First-principles data

Within r²SCAN+rVV10, the (101̄7) face of rhombohedral CsBiTe₂ [R3̄m, rhombohedral] is found to have a surface energy γ of 0.33 J/m².
tetragonal Cs₃LaI₆ [P4₂/m, tetragonal] was studied in an estimate of Ce³⁺'s light (PBEsol ΔSCF and a learned potential's force constants, scaled to measurement), where its est. Ce(III) 5d-to-4f transition energy in emission equals 3.21 eV.
The (1 1 1) face of cubic Ba₂SrTeO₆ [Fm3̄m, cubic] was studied in r²SCAN, where its surface energy γ equals 1.08 J/m².
Within DD-r²SCANH with spin-orbit coupling, Zn15SnSi8O32 [P1] is found to have a calculated Eg of 3.91 eV.
rhombohedral thallium antimony telluride (TlSbTe₂) [R3̄m, rhombohedral] was studied in HSE, where its calculated smallest valence-to-conduction band separation at the same k-point equals 0.32 eV and its calculated band gap including spin-orbit coupling equals 0.00 eV.
monoclinic Y₇FeAl₂₄O₄₈ [C2, monoclinic] was studied in r²SCAN, where its G-modulus equals 87 GPa and its Young's modulus E equals 221 GPa.
tetragonal La₂MgSb₂ [I4/mmm, tetragonal] was studied in r²SCAN, where its average formation energy E_f for a vacancy set equals 1.17 eV.
Within r²SCAN, the (0 0 1) face of orthorhombic K₂Mg₃SiP₄ [Ibam, orthorhombic] (remark: may be polar) is found to have a surface energy γ of 0.79 J/m².
SiAs4Se8 [F-43m] was studied in HSE, where its calculated Eg equals 1.03 eV.
Within r²SCAN, the (01-1) surface of AlVO4 [P-1] is found to have a surface energy γ of 0.60 J/m².
orthorhombic HgZn₃O₄ [Pmn2₁, orthorhombic] was studied in r²SCAN, where its G-modulus equals 29 GPa and its Young's modulus E equals 81 GPa.
CaSiO3 [Imma] was studied in HSE, where its net spin moment equals 0.00 μ_B/atom.